Within PBE, SnSi4 (space group R-3m) (remark: doubtful: the gap is so narrow that the bands may be crossed or inverted) is found to have a computed minimum vertical band gap of 0.248 eV.
Within mBJ, Sc3GaAl2N6 (space group Amm2, no. 38) is found to have a computed minimum vertical band gap of 3.000 eV.
Within PBE0@PBE, LiNaClBr (space group R3m, no. 160) (biaxially strained by -3% in the (0001) plane) is found to have a computed minimum vertical band gap of 6.329 eV.
Within r²SCANh, Mg3CdZn4O8 (space group Pm, no. 6) (uniaxial strain ε = +1% along [001]) is found to have a computed minimum vertical band gap of 2.207 eV.
Within HSE06@PBE, HfMoO5 (space group C2/m, no. 12) (uniaxial strain ε = -1.6% along [100]) is found to have a computed minimum vertical band gap of 3.743 eV.
Within HSE06@PBE, defect chalcopyrite cadmium selenogallate (biaxially strained by +2% in the (110) plane) is found to have a computed minimum vertical band gap of 2.097 eV. Measurements on unstrained CdGa2Se4 (I-4) find a smallest direct gap of 2.43 eV (optical absorption).
β′-molybdic anhydride (biaxially strained by +1% in the (001) plane) was studied in PBE0, where its computed minimum vertical band gap equals 3.114 eV. Measurements on MoO3 (orthorhombic alpha-MoO3, Pnma) find a smallest direct gap of 3.2 eV (nanostructure, diffuse reflectance spectroscopy).
Within rev-vdW-DF2, CdSnO2 (space group P4mm) is found to have a computed minimum vertical band gap of 1.132 eV.
Within r²SCAN, half-Heusler ScPtSb is found to have a computed minimum vertical band gap of 1.042 eV.
Within PBE, an ultrathin sheet of Bi2SbAsSe3Te3 (+1% in-plane biaxial strain) is found to have a computed minimum vertical band gap of 0.941 eV.
ordered PbSe0.5Te0.5 (space group P4mm, no. 99) was studied in LDA (remark: doubtful: the k-points may have missed a band edge, or a crossing of bands), where its computed minimum vertical band gap equals 0.361 eV. As measured, PbSe0.5Te0.5 (alloy, Fm-3m) has a band gap of 0.3 eV (300 K, optical gap).
Within HSE06@PBE, CsLaMoO5 (space group P4/nmm, no. 129) (pressurized to 6 GPa) is found to have a computed minimum vertical band gap of 5.075 eV.
Within HSE03, magnesium tin nitride (space group P3m1, no. 156) (biaxially strained by -3% in the (0001) plane) is found to have a computed minimum vertical band gap of 0.639 eV. When unstrained MgSnN2 (alloy, Fm-3m) is measured, the band gap is 2.3 eV.
β-dizinc pyrophosphate (space group C2/m, no. 12) (pressurized to 3 GPa) was studied in PBE, where its computed minimum vertical band gap equals 4.302 eV.
ordered In0.125Al0.875N (space group Pm, no. 6) was studied in HSE06@PBE, where its computed minimum vertical band gap equals 4.084 eV.
Within PW91, wurtzite cadmium(II) telluride (space group P63mc, no. 186) (uniaxial strain ε = -0.5% along [0001]) is found to have a computed minimum vertical band gap of 0.587 eV. As measured, CdTe (wurtzite, P63mc) has a band gap of 1.53 eV (nanostructure, micro-photoluminescence).